DFT results

rev-vdW-DF2 predicts that L12 Cu₃Pt has a computed band gap of 0.00 eV. As measured, Cu3Pt (Pm-3m) has a band gap of 0 eV (ordered L1_2, metallic, no gap). HISS predicts that trigonal In₄N₃As (P3m1) (-3.6% uniaxial strain parallel to [0001]) has a computed band gap of 0.00 eV. r2SCAN predicts that triclinic PbMgCd₂TeSSe₂ (P1) has a mean distance from Mg to its 4 nearest neighbours of 2.612 Å. PET-OMAD-S (machine-learned potential) predicts that monoclinic ordered Sn₀.₂Si₀.₄Ge₀.₄ (Cm) has a volume of 23.6 Å³/atom. EAM (force field) gives cubic MgZrCuAg (F-43m) a shear modulus (Hill average) of 28.50 GPa, a Young's modulus (Hill average) of 78.04 GPa, an elastic constant C11 of 114.5 GPa, an elastic constant C12 of 92.01 GPa, an elastic constant C44 of 52.15 GPa and a Poisson's ratio (Hill average) of 0.369. MACE-MPA-0 (machine-learned potential) predicts that monoclinic InAl₂As₂Sb (Pm) has a volume of 27.0 Å³/atom. PBEsol predicts that trigonal Y₂CN₂O₂ (P-3m1) (shear strain of +2.25% between the [11-20] and [1-100] directions) (remark: without LO-TO splitting) has a highest zone-center phonon of 2114 cm-1. SCAN predicts that orthorhombic TaVIr₂O₈ (Immm) (remark: doubtful: it includes the strain energy of another functional's geometry) has a formation energy of -1.92 eV/atom. HSE06 predicts that orthorhombic Nb₂PdSi₂ (Immm) (-0.75% uniaxial strain parallel to [100]) has a lowest optical phonon at the zone centre (negative if imaginary) of 99.97 cm⁻¹. SCAN gives cubic KRbHgTe (F-43m) a hole mass (harmonic mean over directions) of 0.644 m_e. r2SCAN gives tetragonal Sr₂Cu (I4/mcm) a density of 3.719 g/cm³, a mean distance to the nearest neighbour of 3.335 Å, a lattice constant a of 7.685 Å, a lattice constant c of 7.222 Å and a mean distance from the Cu site to its 10 nearest neighbours of 3.391 Å. LDA predicts that tetragonal Ag₂ZnSnS₄ (I-42m) ((110) plane strained biaxially by -1%) has a volume of 21.3 Å³/atom. PET-OMAD-S (machine-learned potential) predicts that alpha-cristobalite SiO2 (P43212) has a shear modulus (Hill average) of 37.49 GPa, a Young's modulus (Hill average) of 53.56 GPa, an elastic constant C11 of 48.72 GPa, an elastic constant C12 of 2.48 GPa, an elastic constant C13 of -9.20 GPa and an elastic constant C33 of 39.30 GPa. Measurements on SiO2 (P43212) find a shear modulus of 39.1 GPa (Hill average of Brillouin-scattering elastic constants), a Young's modulus of 65 GPa (low cristobalite, 296 K), a C11 of 59.4 GPa (Brillouin scattering), a C12 of 3.8 GPa (single crystal, Brillouin scattering), a C13 of -4.4 GPa (single crystal, Brillouin scattering) and a C33 of 42.4 GPa (Brillouin scattering). PBEsol gives tetragonal CsSrAs (P4/nmm) a hole mass (harmonic mean over directions) of 0.919 m_e, a shear modulus (Hill average) of 8.34 GPa, a Young's modulus (Hill average) of 21.79 GPa, an elastic constant C11 of 36.19 GPa and an elastic constant C12 of 5.58 GPa. PET-MAD-S 1.6 (machine-learned potential) gives monoclinic ordered GeS₀.₅Te₀.₅ (Cm) ((001) plane strained biaxially by +0.5%) (remark: doubtful: it relaxed to a cell whose proportions differ from the given one's by over 8%) a volume of 25.1 Å³/atom. GLLB-SC predicts that tetragonal LiCuInAlTe₄ (I-4) (under uniaxial strain of +3% in the [110] direction, other dimensions fixed) has a computed smallest direct gap of 2.151 eV. HISS gives monoclinic In₃Bi₃S₂Se₂Te₅ (Cm) a computed band gap of 0.70 eV. vdW-DF3-opt2 gives orthorhombic ordered Mg₀.₇₅Cd₀.₂₅Se (Cmmm) a formation energy of -1.08 eV/atom. SevenNet-0+D3(BJ) (machine-learned potential) gives rhombohedral Ba₂CdTeO₆ (R-3) (remark: without LO-TO splitting) a highest zone-center phonon of 701 cm-1. Experiment gives Ba2CdTeO6 (Fm-3m) a highest zone-centre phonon of 745 cm⁻¹ (powder, Raman). r2SCAN+D3(BJ) predicts that monoclinic NbCdBr₄ (C2/m) has a volume of 27.1 Å³/atom. rVV10 gives rhombohedral Sn₃SSe₅ (R3) a volume of 26.5 Å³/atom. r2SCANh predicts that trigonal ordered Mg₀.₃₇₅Zn₀.₆₂₅S (P3m1) has a computed band gap of 3.56 eV. PBEsol gives hexagonal Ti₂PtAuIn₂ (P-6m2) a resistivity times mean free path, ρλ (in the basal plane) of 25.77 10⁻¹⁶ Ω m², a resistivity times mean free path, ρλ (along c) of 4.866 10⁻¹⁶ Ω m², a Poisson's ratio (Hill average) of 0.359, a longitudinal speed of sound in a polycrystal of 4.246 km/s, a transverse speed of sound in a polycrystal of 1.990 km/s and an elastic Debye temperature of 257.0 K. HSEsol predicts that HfNi2Si2 (I4/mmm) (at 15 GPa) has a computed band gap of 0.00 eV. r2SCAN gives tetragonal Mg₄CuGa (I422) a volume of 18.9 Å³/atom. HSE06 gives CsLaIn2I6 (R3) (+1.6% biaxial strain in the (0001) plane) a computed band gap of 3.14 eV. r2SCAN gives orthorhombic Be₂C₃ (Pnnm) (+3.6% uniaxial strain parallel to [010]) a static dielectric constant of 14.1. PBEsol predicts that orthorhombic MgCd₂SSe₂ (Cmc2₁) has a volume of 26.2 Å³/atom. HSE06 gives cubic RuNi₃Al₄ (Im-3m) a formation energy of -0.79 eV/atom. r2SCAN0 gives InRhF6 (R-3) a computed band gap of 5.36 eV. r2SCAN gives rhombohedral ordered Sc₀.₅Ga₀.₅N (R3m) a density of 4.595 g/cm³, a mean distance to the nearest neighbour of 1.996 Å, a lattice constant a of 3.307 Å, a lattice constant c of 32.67 Å and a mean distance from the Ga site to its 4 nearest neighbours of 1.991 Å. r2SCAN+D3(BJ)-ATM predicts that rhombohedral FrYSe₂ (R-3m) has a formation energy of -2.01 eV/atom.